Relaxed structures from a DFT study of vanadium (V, which isn't a vacancy) on Nb's site in LiNbO3 (R3c)

They can include metastable forms and reference structures, such as a clean host or a free molecule. Learned potentials proposed many of the starting structures, and made any amorphous part.

A periodic cell (Li16Nb15O48V), relaxed in r2SCAN with forces of up to 0.11 eV/Å left:
80
Lattice="-5.1376 -8.8986 0 -10.2753 0 0 -5.1376 -2.9662 -9.2559" pbc="T T T"
Li -12.846 -7.419 -9.254
Li -15.43 -11.845 -9.244
Li -17.974 -7.415 -9.248
Li -5.144 -2.97 -9.139
Nb -18.028 -10.393 -8.527
Nb -12.809 -10.409 -8.528
Nb -15.402 -5.888 -8.529
Nb -10.274 -5.929 -8.55
O -14.515 -10.572 -7.672
O -17.309 -8.847 -7.665
O -12.156 -8.842 -7.668
O -14.425 -7.288 -7.665
O -9.296 -7.3 -7.667
O -11.954 -6.109 -7.672
O -6.819 -6.114 -7.671
O -9.583 -4.401 -7.662
O -11.853 -2.85 -7.676
O -9.379 -10.618 -7.619
O -14.784 -4.373 -7.617
O -6.669 -2.81 -7.62
Li -15.413 -8.903 -6.96
Li -10.259 -8.947 -6.933
Li -12.899 -4.429 -6.937
Li -7.658 -4.412 -6.936
Nb -12.855 -7.424 -6.252
Nb -7.697 -7.414 -6.254
Nb -10.284 -2.952 -6.253
V -5.145 -2.965 -6.165
O -10.901 -10.441 -5.391
O -16.108 -10.322 -5.364
O -13.839 -8.787 -5.364
O -8.709 -8.77 -5.363
O -16.308 -7.587 -5.353
O -11.175 -7.631 -5.358
O -13.526 -5.877 -5.362
O -8.365 -5.856 -5.362
O -11.308 -4.311 -5.37
O -6.071 -4.219 -5.399
O -13.877 -3.143 -5.39
O -8.611 -3.149 -5.354
Li -10.274 -5.925 -4.641
Li -5.128 -5.895 -4.648
Li -7.693 -1.503 -4.64
Li -2.598 -1.487 -4.636
Nb -15.412 -8.897 -3.92
Nb -10.255 -8.878 -3.927
Nb -12.838 -4.472 -3.927
Nb -7.733 -4.439 -3.924
O -11.948 -9.099 -3.075
O -6.706 -5.801 -3.075
O -4.252 -4.638 -3.06
O -12.181 -2.906 -3.073
O -7.025 -2.909 -3.05
O -4.146 -1.361 -3.053
O -6.817 -9.076 -3.046
O -14.72 -7.368 -3.036
O -9.589 -7.36 -3.034
O -11.858 -5.812 -3.04
O -9.386 -4.626 -3.04
O -9.293 -1.37 -3.043
Li -12.833 -7.433 -2.291
Li -7.696 -7.405 -2.298
Li -10.291 -2.966 -2.295
Li -5.136 -2.971 -2.338
Nb -10.28 -5.93 -1.563
Nb -5.14 -5.929 -1.616
Nb -7.707 -1.479 -1.616
Nb -2.573 -1.482 -1.614
O -13.529 -8.84 -0.731
O -8.385 -8.846 -0.718
O -11.273 -7.3 -0.732
O -6.141 -7.292 -0.737
O -13.753 -6.115 -0.709
O -8.603 -6.103 -0.716
O -10.971 -4.388 -0.727
O -5.826 -4.392 -0.739
O -8.704 -2.834 -0.717
O -3.565 -2.848 -0.739
O -11.176 -1.661 -0.723
O -6.038 -1.659 -0.728

A periodic cell (Li16Nb15O48V, charge +2), relaxed in r2SCAN with forces of up to 0.30 eV/Å left:
80
Lattice="-5.1376 -8.8986 0 -10.2753 0 0 -5.1376 -2.9662 -9.2559" pbc="T T T"
Li -7.738 -7.402 -9.206
Li -12.827 -7.348 -9.211
Li -10.195 -3.058 -9.236
Nb -17.75 -10.381 -8.661
Nb -12.854 -10.325 -8.56
Nb -15.422 -5.9 -8.528
Nb -10.275 -5.946 -8.544
O -14.482 -10.57 -7.654
O -14.416 -7.286 -7.656
O -9.288 -7.311 -7.663
O -11.963 -6.11 -7.673
O -6.85 -6.138 -7.682
O -9.594 -4.409 -7.655
O -11.789 -2.883 -7.698
O -17.272 -8.872 -7.639
O -12.147 -8.845 -7.627
O -14.86 -4.38 -7.648
O -6.675 -2.824 -7.626
O -9.176 -10.712 -7.313
Li -7.755 -4.498 -6.97
Li -12.937 -4.405 -7.007
Li -15.382 -8.884 -6.881
Li -10.266 -8.837 -6.843
V -5.47 -2.914 -6.28
Nb -12.871 -7.375 -6.241
Nb -7.692 -7.415 -6.242
Nb -10.288 -2.977 -6.221
O -13.904 -2.561 -6.094
O -11.047 -10.431 -5.386
O -16.077 -10.319 -5.368
O -8.756 -8.736 -5.36
O -13.529 -5.76 -5.374
O -8.338 -5.845 -5.355
O -13.847 -8.732 -5.347
O -16.31 -7.587 -5.34
O -11.198 -7.608 -5.338
O -11.342 -4.299 -5.323
O -6.034 -4.224 -5.339
O -8.605 -3.176 -5.345
Li -7.704 -10.294 -4.652
Li -10.217 -5.966 -4.707
Li -15.392 -5.915 -4.614
Li -7.779 -1.473 -4.576
Nb -15.416 -8.89 -3.913
Nb -10.272 -8.869 -3.897
Nb -7.721 -4.449 -3.905
Nb -12.774 -4.607 -3.833
O -6.827 -9.1 -3.066
O -12.229 -2.929 -3.138
O -4.166 -1.383 -3.08
O -11.957 -9.101 -3.039
O -9.575 -7.368 -3.014
O -14.729 -7.349 -3.027
O -6.711 -5.799 -3.036
O -9.422 -4.641 -3.032
O -4.227 -4.64 -3.047
O -7.043 -2.923 -3.03
O -9.28 -1.35 -3.038
O -11.866 -5.935 -2.943
Li -12.892 -7.521 -2.325
Li -7.665 -7.465 -2.338
Li -5.143 -2.986 -2.316
Li -10.309 -2.91 -2.321
Nb -10.193 -5.877 -1.594
Nb -5.142 -5.942 -1.586
Nb -7.708 -1.499 -1.592
Nb -2.599 -1.507 -1.637
O -11.187 -1.731 -0.781
O -8.346 -8.851 -0.718
O -13.521 -8.845 -0.685
O -11.164 -7.346 -0.702
O -6.104 -7.319 -0.699
O -8.545 -6.075 -0.689
O -10.999 -4.456 -0.716
O -5.825 -4.409 -0.722
O -3.582 -2.858 -0.74
O -8.724 -2.849 -0.718
O -6.034 -1.683 -0.725
O -13.767 -6.173 -0.616
Li -10.293 -0.094 -0.045

A periodic cell (Li16Nb15O48V, charge +4), relaxed in r2SCAN with forces of up to 0.70 eV/Å left:
80
Lattice="-5.1376 -8.8986 0 -10.2753 0 0 -5.1376 -2.9662 -9.2559" pbc="T T T"
Li -7.778 -7.419 -9.188
Li -12.808 -7.332 -9.201
Li -10.178 -3.066 -9.234
Nb -17.75 -10.34 -8.666
Nb -12.907 -10.317 -8.569
Nb -15.446 -6.012 -8.602
Nb -10.275 -5.947 -8.569
O -14.534 -10.589 -7.652
O -11.939 -6.206 -7.655
O -9.36 -10.425 -7.577
O -12.157 -8.932 -7.561
O -17.25 -8.821 -7.648
O -14.406 -7.268 -7.642
O -9.227 -7.242 -7.647
O -6.787 -6.055 -7.638
O -14.741 -4.353 -7.594
O -9.728 -4.374 -7.641
O -6.859 -2.995 -7.563
O -11.987 -2.835 -7.564
Li -10.283 -8.732 -6.973
Li -12.793 -4.548 -7.047
Li -15.382 -8.893 -6.866
Li -7.968 -4.582 -6.921
V -5.528 -3.383 -6.585
Nb -12.858 -7.408 -6.197
Nb -7.649 -7.411 -6.224
Nb -10.328 -2.945 -6.192
O -4.024 -2.1 -6.241
O -5.304 -1.782 -5.556
O -8.361 -5.843 -5.352
O -6.091 -4.381 -5.377
O -16.113 -10.292 -5.333
O -13.838 -8.776 -5.337
O -8.683 -8.699 -5.298
O -11.161 -7.671 -5.334
O -16.27 -7.56 -5.323
O -13.502 -5.808 -5.334
O -11.392 -4.292 -5.311
O -8.659 -3.188 -5.321
Li -10.259 -5.93 -4.932
Li -7.625 -10.235 -4.485
Li -15.361 -5.949 -4.541
Li -7.894 -1.512 -4.492
Nb -15.404 -8.87 -3.904
Nb -10.172 -8.812 -3.855
Nb -7.762 -4.488 -3.879
Nb -12.76 -4.621 -3.785
O -11.893 -9.17 -3.142
O -4.241 -4.645 -3.06
O -12.215 -2.945 -3.09
O -7.03 -2.928 -3.091
O -4.1 -1.369 -3.066
O -6.786 -9.105 -3.01
O -14.73 -7.348 -2.987
O -6.736 -5.808 -3.004
O -9.441 -4.617 -2.982
O -9.262 -1.33 -3.018
O -9.514 -7.349 -2.931
O -11.865 -5.963 -2.886
Li -12.879 -7.581 -2.376
Li -5.126 -2.978 -2.393
Li -10.308 -2.869 -2.383
Li -7.61 -7.472 -2.303
Nb -10.199 -5.888 -1.586
Nb -5.148 -5.928 -1.573
Nb -7.658 -1.516 -1.615
Nb -2.586 -1.516 -1.591
O -13.426 -8.815 -0.766
O -11.146 -1.708 -0.755
O -8.35 -8.856 -0.699
O -11.122 -7.334 -0.653
O -6.131 -7.305 -0.67
O -10.997 -4.427 -0.665
O -5.838 -4.399 -0.713
O -3.553 -2.874 -0.708
O -8.681 -2.816 -0.678
O -5.991 -1.676 -0.742
O -13.784 -6.15 -0.604
O -8.565 -6.055 -0.629
Li -15.346 -8.928 -0.501

A periodic cell (Li16Nb15O48V, charge -2, atomic moments summing to 1.9 μB), relaxed in r2SCAN with forces of up to 0.17 eV/Å left:
80
Lattice="-5.1376 -8.8986 0 -10.2753 0 0 -5.1376 -2.9662 -9.2559" pbc="T T T"
Li -5.129 -2.96 -9.155
Nb -17.979 -10.378 -8.568
Nb -12.836 -10.387 -8.551
Nb -15.404 -5.926 -8.551
Nb -10.273 -5.929 -8.534
O -14.525 -10.567 -7.673
O -17.287 -8.823 -7.671
O -12.161 -8.831 -7.678
O -14.423 -7.303 -7.666
O -9.313 -7.31 -7.655
O -11.957 -6.092 -7.664
O -6.835 -6.119 -7.686
O -9.562 -4.408 -7.654
O -11.827 -2.849 -7.69
O -9.32 -10.56 -7.64
O -14.801 -4.408 -7.616
O -6.7 -2.798 -7.634
Li -15.412 -8.911 -6.962
Li -10.277 -8.981 -6.917
Li -12.911 -4.392 -6.905
Li -7.621 -4.427 -6.924
V -5.124 -2.934 -6.314
Nb -12.846 -7.417 -6.235
Nb -7.696 -7.418 -6.248
Nb -10.28 -2.965 -6.236
O -16.112 -10.318 -5.362
O -13.835 -8.795 -5.355
O -11.178 -7.588 -5.357
O -8.396 -5.884 -5.364
O -11.266 -4.334 -5.37
O -10.915 -10.313 -5.335
O -8.671 -8.772 -5.343
O -16.3 -7.581 -5.347
O -13.546 -5.907 -5.343
O -6.179 -4.288 -5.283
O -13.746 -3.209 -5.344
O -8.629 -3.119 -5.33
Li -12.88 -1.518 -4.677
Li -7.659 -1.513 -4.664
Li -10.267 -5.934 -4.581
Li -5.136 -5.879 -4.648
Nb -10.308 -8.985 -3.979
Nb -7.598 -4.456 -3.992
Nb -12.895 -4.374 -3.97
Nb -15.412 -8.897 -3.916
O -9.623 -7.391 -3.066
O -11.871 -5.778 -3.07
O -9.372 -4.654 -3.068
O -11.983 -9.083 -3.031
O -6.815 -9.063 -3.035
O -14.714 -7.376 -3.024
O -6.707 -5.85 -3.014
O -4.256 -4.639 -3.015
O -12.15 -2.885 -3.033
O -7.048 -2.906 -2.991
O -9.317 -1.367 -3.018
O -4.142 -1.377 -3.02
Li -12.8 -7.379 -2.317
Li -7.759 -7.419 -2.325
Li -10.251 -3.027 -2.334
Li -5.147 -2.977 -2.314
Nb -10.261 -5.912 -1.7
Nb -5.153 -5.934 -1.607
Nb -7.697 -1.473 -1.619
Nb -2.563 -1.487 -1.608
O -11.279 -7.27 -0.767
O -8.391 -8.851 -0.72
O -13.54 -8.84 -0.711
O -6.116 -7.313 -0.708
O -13.753 -6.1 -0.711
O -8.606 -6.128 -0.739
O -10.943 -4.381 -0.749
O -5.832 -4.393 -0.719
O -3.559 -2.85 -0.72
O -8.7 -2.821 -0.694
O -6.031 -1.653 -0.711
O -11.177 -1.638 -0.7
Li -10.289 -8.846 -0.015
Li -12.799 -4.461 -0.019
Li -7.727 -4.465 -0.01

A periodic cell (Li16Nb15O48V, charge -4, atomic moments summing to 1.8 μB), relaxed in r2SCAN with forces of up to 0.14 eV/Å left:
80
Lattice="-5.1376 -8.8986 0 -10.2753 0 0 -5.1376 -2.9662 -9.2559" pbc="T T T"
Li -5.14 -2.951 -9.145
Nb -17.991 -10.39 -8.577
Nb -12.844 -10.42 -8.61
Nb -10.257 -5.979 -8.597
Nb -15.394 -5.942 -8.57
O -14.556 -10.544 -7.662
O -6.84 -6.112 -7.675
O -11.851 -2.861 -7.674
O -9.329 -10.582 -7.623
O -17.295 -8.836 -7.646
O -12.189 -8.843 -7.642
O -14.433 -7.318 -7.649
O -9.312 -7.331 -7.648
O -11.962 -6.072 -7.644
O -14.797 -4.44 -7.607
O -9.593 -4.421 -7.619
O -6.74 -2.805 -7.647
Li -15.409 -8.918 -6.968
Li -10.303 -9.012 -6.925
Li -12.913 -4.403 -6.915
Li -7.642 -4.436 -6.939
V -5.147 -2.972 -6.374
Nb -12.799 -7.406 -6.293
Nb -7.693 -7.414 -6.262
Nb -10.236 -2.976 -6.297
O -11.156 -7.571 -5.355
O -8.406 -5.88 -5.36
O -16.117 -10.317 -5.347
O -10.915 -10.288 -5.314
O -13.831 -8.752 -5.311
O -8.657 -8.762 -5.319
O -16.303 -7.564 -5.341
O -13.549 -5.906 -5.326
O -11.246 -4.297 -5.32
O -6.165 -4.274 -5.28
O -13.724 -3.194 -5.309
O -8.606 -3.105 -5.335
Li -12.786 -10.39 -4.688
Li -5.128 -5.883 -4.67
Li -12.865 -1.52 -4.691
Li -10.268 -5.917 -4.57
Nb -10.314 -8.998 -4.004
Nb -15.392 -8.944 -3.977
Nb -7.603 -4.457 -4.006
Nb -12.896 -4.384 -4.045
O -11.857 -5.797 -3.053
O -9.368 -4.628 -3.056
O -11.987 -9.067 -3.017
O -6.816 -9.043 -3.015
O -14.743 -7.396 -2.985
O -9.614 -7.376 -3.048
O -6.717 -5.85 -3.014
O -4.261 -4.623 -2.994
O -12.165 -2.898 -2.986
O -7.04 -2.912 -2.978
O -9.314 -1.388 -3.013
O -4.157 -1.37 -2.998
Li -12.81 -7.38 -2.329
Li -7.762 -7.417 -2.327
Li -10.269 -3.038 -2.332
Li -5.13 -2.983 -2.32
Nb -10.28 -5.928 -1.727
Nb -5.11 -5.943 -1.673
Nb -2.515 -1.478 -1.667
Nb -7.691 -1.472 -1.636
O -13.558 -8.847 -0.699
O -8.41 -8.841 -0.714
O -11.274 -7.277 -0.733
O -6.118 -7.264 -0.665
O -13.739 -6.099 -0.702
O -8.616 -6.105 -0.746
O -10.955 -4.384 -0.743
O -5.836 -4.386 -0.706
O -8.687 -2.818 -0.673
O -3.559 -2.803 -0.673
O -11.159 -1.625 -0.699
O -6.037 -1.639 -0.703
Li -10.28 -8.86 -0.026
Li -7.712 -4.485 -0.032
Li -12.797 -4.442 -0.031

A periodic cell (Li16Nb15O48V, charge -4, atomic moments summing to 3.7 μB), relaxed in r2SCAN with forces of up to 0.21 eV/Å left:
80
Lattice="-5.1376 -8.8986 0 -10.2753 0 0 -5.1376 -2.9662 -9.2559" pbc="T T T"
Li -5.139 -2.953 -9.146
Nb -17.997 -10.396 -8.576
Nb -12.84 -10.423 -8.605
Nb -10.258 -5.973 -8.594
Nb -15.395 -5.938 -8.571
O -14.556 -10.539 -7.663
O -6.841 -6.109 -7.673
O -11.849 -2.866 -7.674
O -9.326 -10.6 -7.607
O -17.299 -8.838 -7.644
O -12.186 -8.839 -7.642
O -14.433 -7.316 -7.647
O -9.312 -7.33 -7.649
O -11.962 -6.073 -7.647
O -14.808 -4.435 -7.6
O -9.589 -4.42 -7.621
O -6.73 -2.792 -7.631
Li -15.412 -8.917 -6.969
Li -10.3 -9.017 -6.923
Li -12.918 -4.403 -6.922
Li -7.638 -4.43 -6.935
V -5.147 -2.98 -6.368
Nb -12.804 -7.414 -6.295
Nb -7.689 -7.413 -6.266
Nb -10.245 -2.973 -6.3
O -11.155 -7.573 -5.354
O -8.405 -5.877 -5.359
O -16.119 -10.319 -5.345
O -10.908 -10.299 -5.316
O -13.831 -8.758 -5.314
O -8.656 -8.757 -5.316
O -16.299 -7.565 -5.344
O -13.543 -5.909 -5.325
O -11.246 -4.296 -5.319
O -6.157 -4.263 -5.286
O -13.744 -3.198 -5.309
O -8.608 -3.105 -5.341
Li -12.784 -10.395 -4.692
Li -5.127 -5.88 -4.673
Li -12.874 -1.521 -4.694
Li -10.271 -5.919 -4.566
Nb -12.9 -4.383 -4.052
Nb -10.312 -8.998 -4.013
Nb -15.395 -8.939 -3.974
Nb -7.605 -4.455 -4.018
O -9.364 -4.623 -3.054
O -11.985 -9.063 -3.022
O -6.816 -9.042 -3.018
O -14.74 -7.397 -2.986
O -9.612 -7.375 -3.042
O -11.858 -5.795 -3.05
O -6.713 -5.848 -3.022
O -4.251 -4.627 -2.987
O -12.163 -2.896 -2.992
O -7.042 -2.913 -2.979
O -9.314 -1.387 -3.015
O -4.157 -1.365 -2.996
Li -12.808 -7.378 -2.328
Li -7.762 -7.413 -2.326
Li -10.27 -3.037 -2.331
Li -5.129 -2.982 -2.325
Nb -10.278 -5.931 -1.726
Nb -5.119 -5.942 -1.67
Nb -2.521 -1.479 -1.668
Nb -7.688 -1.472 -1.641
O -13.557 -8.847 -0.701
O -8.411 -8.841 -0.709
O -11.271 -7.274 -0.724
O -6.114 -7.271 -0.667
O -13.741 -6.104 -0.697
O -8.608 -6.103 -0.744
O -10.955 -4.381 -0.737
O -5.837 -4.387 -0.708
O -8.688 -2.816 -0.669
O -3.558 -2.808 -0.679
O -11.162 -1.622 -0.701
O -6.035 -1.64 -0.708
Li -10.282 -8.86 -0.026
Li -7.714 -4.484 -0.033
Li -12.799 -4.445 -0.029

A periodic cell (Li16Nb15O48V, charge -3, atomic moments summing to 2.8 μB), relaxed in r2SCAN with forces of up to 0.15 eV/Å left:
80
Lattice="-5.1376 -8.8986 0 -10.2753 0 0 -5.1376 -2.9662 -9.2559" pbc="T T T"
Li -5.132 -2.946 -9.16
Nb -17.98 -10.37 -8.564
Nb -12.829 -10.43 -8.594
Nb -10.257 -5.97 -8.588
Nb -15.405 -5.918 -8.549
O -14.534 -10.549 -7.657
O -17.277 -8.825 -7.663
O -14.438 -7.299 -7.663
O -9.302 -7.327 -7.654
O -6.836 -6.114 -7.682
O -11.841 -2.848 -7.688
O -9.321 -10.555 -7.635
O -12.197 -8.846 -7.647
O -11.96 -6.077 -7.65
O -14.792 -4.407 -7.612
O -9.593 -4.42 -7.623
O -6.694 -2.816 -7.632
Li -15.4 -8.912 -6.955
Li -10.298 -8.986 -6.923
Li -12.902 -4.391 -6.916
Li -7.637 -4.432 -6.929
Nb -12.803 -7.406 -6.288
Nb -10.24 -2.972 -6.286
V -5.132 -2.93 -6.314
Nb -7.707 -7.418 -6.245
O -16.117 -10.32 -5.351
O -11.159 -7.587 -5.358
O -8.402 -5.884 -5.361
O -10.921 -10.311 -5.334
O -8.665 -8.781 -5.336
O -13.839 -8.749 -5.321
O -16.31 -7.572 -5.347
O -13.554 -5.904 -5.334
O -11.266 -4.29 -5.332
O -6.174 -4.296 -5.28
O -13.76 -3.2 -5.348
O -8.609 -3.115 -5.33
Li -12.8 -10.39 -4.674
Li -5.133 -5.894 -4.658
Li -12.87 -1.533 -4.692
Li -10.272 -5.913 -4.582
Nb -10.309 -8.98 -3.977
Nb -15.395 -8.937 -3.97
Nb -12.893 -4.412 -4.024
Nb -7.596 -4.448 -3.989
O -9.617 -7.394 -3.061
O -11.867 -5.795 -3.066
O -9.373 -4.651 -3.066
O -11.986 -9.081 -3.03
O -6.817 -9.052 -3.02
O -14.746 -7.393 -2.99
O -6.721 -5.847 -3.011
O -4.262 -4.622 -2.998
O -12.182 -2.906 -3.003
O -7.037 -2.908 -2.983
O -9.309 -1.386 -3.017
O -4.156 -1.374 -3.017
Li -10.267 -3.034 -2.35
Li -12.813 -7.386 -2.328
Li -7.751 -7.419 -2.319
Li -5.133 -2.978 -2.302
Nb -10.271 -5.913 -1.697
Nb -5.111 -5.94 -1.658
Nb -2.518 -1.478 -1.663
Nb -7.707 -1.474 -1.616
O -11.274 -7.28 -0.76
O -13.548 -8.842 -0.706
O -8.4 -8.848 -0.706
O -6.118 -7.266 -0.666
O -13.732 -6.099 -0.71
O -8.616 -6.121 -0.742
O -10.951 -4.384 -0.745
O -5.836 -4.391 -0.706
O -8.694 -2.831 -0.688
O -3.566 -2.803 -0.686
O -11.158 -1.638 -0.7
O -6.043 -1.643 -0.71
Li -10.283 -8.861 -0.016
Li -7.714 -4.485 -0.017
Li -12.808 -4.441 -0.023

A periodic cell (Li16Nb15O48V, charge -1, atomic moments summing to 1 μB), relaxed in r2SCAN with forces of up to 0.18 eV/Å left:
80
Lattice="-5.1376 -8.8986 0 -10.2753 0 0 -5.1376 -2.9662 -9.2559" pbc="T T T"
Li -15.429 -11.83 -9.251
Li -12.857 -7.417 -9.254
Li -5.137 -2.967 -9.128
Nb -18.012 -10.379 -8.543
Nb -12.814 -10.399 -8.522
Nb -15.412 -5.909 -8.54
Nb -10.268 -5.927 -8.539
O -14.52 -10.566 -7.67
O -17.304 -8.832 -7.669
O -12.159 -8.832 -7.664
O -14.424 -7.301 -7.672
O -9.31 -7.304 -7.659
O -11.959 -6.098 -7.675
O -6.837 -6.122 -7.696
O -9.582 -4.398 -7.653
O -11.858 -2.843 -7.679
O -9.37 -10.591 -7.621
O -14.803 -4.407 -7.598
O -6.669 -2.798 -7.621
Li -15.42 -8.899 -6.959
Li -10.279 -8.968 -6.903
Li -12.899 -4.433 -6.932
Li -7.613 -4.419 -6.908
Nb -12.853 -7.411 -6.244
Nb -7.702 -7.41 -6.245
Nb -10.29 -2.954 -6.24
V -5.079 -2.943 -6.241
O -16.119 -10.31 -5.364
O -13.839 -8.78 -5.357
O -16.302 -7.576 -5.354
O -11.184 -7.584 -5.354
O -13.542 -5.868 -5.369
O -8.381 -5.863 -5.372
O -11.309 -4.313 -5.369
O -13.851 -3.146 -5.379
O -10.917 -10.334 -5.335
O -8.683 -8.761 -5.345
O -6.175 -4.217 -5.343
O -8.648 -3.118 -5.325
Li -5.154 -5.856 -4.676
Li -7.66 -1.506 -4.652
Li -7.735 -10.38 -4.628
Li -10.25 -5.935 -4.6
Nb -10.313 -8.964 -3.976
Nb -7.637 -4.431 -3.972
Nb -15.409 -8.891 -3.918
Nb -12.855 -4.456 -3.931
O -9.63 -7.381 -3.055
O -6.702 -5.824 -3.051
O -9.367 -4.651 -3.071
O -12.177 -2.901 -3.067
O -11.983 -9.079 -3.037
O -6.817 -9.069 -3.041
O -14.718 -7.367 -3.028
O -11.887 -5.801 -3.043
O -4.259 -4.628 -3.049
O -7.044 -2.903 -2.994
O -9.31 -1.362 -3.025
O -4.142 -1.361 -3.03
Li -12.829 -7.416 -2.278
Li -7.737 -7.415 -2.325
Li -10.266 -3.009 -2.313
Li -5.141 -2.967 -2.324
Nb -10.24 -5.939 -1.639
Nb -5.153 -5.934 -1.612
Nb -7.708 -1.469 -1.607
Nb -2.571 -1.478 -1.61
O -10.94 -4.395 -0.751
O -13.547 -8.833 -0.71
O -8.385 -8.848 -0.709
O -11.279 -7.275 -0.733
O -6.127 -7.299 -0.717
O -13.754 -6.106 -0.716
O -8.587 -6.121 -0.728
O -5.828 -4.391 -0.731
O -8.704 -2.823 -0.7
O -3.564 -2.847 -0.73
O -11.176 -1.659 -0.721
O -6.037 -1.647 -0.715
Li -12.809 -4.454 -0.005

A periodic cell (Li16Nb15O48V, charge +1, atomic moments summing to 0.8 μB), relaxed in r2SCAN with forces of up to 0.13 eV/Å left:
80
Lattice="-5.1376 -8.8986 0 -10.2753 0 0 -5.1376 -2.9662 -9.2559" pbc="T T T"
Li -15.416 -11.859 -9.253
Li -12.845 -7.402 -9.253
Li -7.711 -7.413 -9.247
Li -5.127 -2.953 -9.163
Nb -10.272 -5.931 -8.552
Nb -18.014 -10.398 -8.537
Nb -12.828 -10.393 -8.547
Nb -15.421 -5.89 -8.548
O -14.517 -10.568 -7.672
O -17.311 -8.847 -7.66
O -12.162 -8.835 -7.669
O -14.43 -7.268 -7.656
O -9.294 -7.3 -7.668
O -11.955 -6.115 -7.672
O -6.826 -6.111 -7.674
O -9.587 -4.398 -7.662
O -11.852 -2.852 -7.671
O -9.374 -10.635 -7.625
O -14.798 -4.357 -7.617
O -6.675 -2.793 -7.602
Li -15.417 -8.897 -6.944
Li -10.256 -8.946 -6.939
Li -12.888 -4.434 -6.944
Li -7.679 -4.422 -6.936
Nb -10.284 -2.949 -6.252
Nb -12.854 -7.422 -6.246
Nb -7.699 -7.413 -6.25
V -5.145 -2.975 -6.166
O -10.897 -10.444 -5.396
O -16.104 -10.321 -5.359
O -13.841 -8.785 -5.367
O -8.717 -8.773 -5.367
O -16.31 -7.59 -5.353
O -11.17 -7.633 -5.355
O -13.52 -5.876 -5.36
O -8.362 -5.854 -5.362
O -11.315 -4.31 -5.37
O -6.069 -4.222 -5.398
O -8.613 -3.154 -5.353
O -13.878 -3.147 -5.384
Li -10.278 -5.928 -4.653
Li -7.731 -10.376 -4.632
Li -5.13 -5.909 -4.638
Li -7.703 -1.5 -4.628
Nb -15.416 -8.897 -3.919
Nb -10.246 -8.881 -3.92
Nb -12.829 -4.478 -3.921
Nb -7.742 -4.443 -3.922
O -11.944 -9.103 -3.082
O -6.707 -5.796 -3.07
O -4.247 -4.637 -3.059
O -12.176 -2.907 -3.068
O -7.032 -2.907 -3.051
O -4.141 -1.371 -3.055
O -6.821 -9.077 -3.044
O -14.724 -7.361 -3.04
O -9.583 -7.369 -3.023
O -11.855 -5.819 -3.035
O -9.392 -4.631 -3.037
O -9.291 -1.363 -3.039
Li -12.837 -7.44 -2.309
Li -7.685 -7.408 -2.306
Li -10.285 -2.959 -2.302
Li -5.139 -2.97 -2.341
Nb -10.278 -5.935 -1.57
Nb -5.141 -5.926 -1.62
Nb -7.702 -1.485 -1.617
Nb -2.573 -1.489 -1.622
O -13.521 -8.839 -0.733
O -8.378 -8.849 -0.707
O -11.267 -7.3 -0.726
O -6.146 -7.289 -0.733
O -13.756 -6.12 -0.706
O -8.602 -6.101 -0.714
O -10.968 -4.39 -0.716
O -5.822 -4.391 -0.737
O -8.706 -2.828 -0.708
O -3.56 -2.846 -0.735
O -11.172 -1.662 -0.725
O -6.031 -1.663 -0.732

A periodic cell (Li16Nb15O48V, charge +3, atomic moments summing to 0.8 μB), relaxed in r2SCAN with forces of up to 0.44 eV/Å left:
80
Lattice="-5.1376 -8.8986 0 -10.2753 0 0 -5.1376 -2.9662 -9.2559" pbc="T T T"
Li -7.734 -7.398 -9.198
Li -12.82 -7.327 -9.211
Li -10.162 -3.091 -9.228
Nb -17.651 -10.356 -8.745
Nb -12.888 -10.297 -8.578
Nb -10.271 -5.957 -8.549
Nb -15.43 -5.877 -8.503
O -14.502 -10.564 -7.657
O -9.283 -7.31 -7.656
O -11.959 -6.147 -7.674
O -6.841 -6.131 -7.664
O -9.628 -4.407 -7.654
O -11.812 -2.873 -7.696
O -17.28 -8.87 -7.648
O -12.159 -8.862 -7.608
O -14.425 -7.255 -7.639
O -14.853 -4.322 -7.588
O -6.764 -2.878 -7.611
O -9.163 -10.722 -7.314
Li -12.851 -4.477 -7.074
Li -7.833 -4.538 -6.96
Li -15.39 -8.879 -6.864
Li -10.325 -8.761 -6.827
V -5.578 -3.01 -6.334
Nb -12.88 -7.372 -6.221
Nb -7.697 -7.425 -6.232
Nb -10.303 -2.969 -6.216
O -13.931 -2.479 -6.194
O -10.999 -10.5 -5.42
O -16.086 -10.312 -5.358
O -8.758 -8.769 -5.367
O -13.528 -5.763 -5.361
O -13.851 -8.743 -5.345
O -16.317 -7.592 -5.335
O -11.201 -7.623 -5.332
O -8.36 -5.864 -5.348
O -11.375 -4.29 -5.333
O -6.097 -4.277 -5.342
O -8.626 -3.183 -5.339
Li -10.238 -5.957 -4.764
Li -7.638 -10.251 -4.556
Li -15.388 -5.933 -4.587
Li -7.771 -1.486 -4.578
Nb -15.407 -8.888 -3.907
Nb -10.251 -8.863 -3.889
Nb -7.722 -4.46 -3.901
Nb -12.769 -4.61 -3.809
O -11.945 -9.118 -3.058
O -4.234 -4.639 -3.054
O -12.22 -2.927 -3.122
O -4.147 -1.387 -3.078
O -6.815 -9.105 -3.049
O -9.56 -7.365 -3.017
O -14.737 -7.34 -3.028
O -6.723 -5.801 -3.017
O -9.438 -4.614 -3.039
O -7.052 -2.931 -3.029
O -9.274 -1.341 -3.02
O -11.862 -5.934 -2.913
Li -12.898 -7.533 -2.398
Li -7.656 -7.472 -2.342
Li -5.142 -2.99 -2.334
Li -10.309 -2.874 -2.324
Nb -5.13 -5.949 -1.572
Nb -10.171 -5.82 -1.63
Nb -7.696 -1.493 -1.59
Nb -2.598 -1.508 -1.619
O -11.183 -1.726 -0.752
O -13.494 -8.823 -0.68
O -8.342 -8.845 -0.721
O -11.082 -7.361 -0.726
O -6.088 -7.316 -0.659
O -8.536 -6.057 -0.691
O -10.973 -4.447 -0.68
O -5.822 -4.409 -0.726
O -3.574 -2.864 -0.728
O -8.722 -2.814 -0.684
O -6.027 -1.687 -0.726
O -13.746 -6.168 -0.624
Li -10.277 -0.082 -0.145
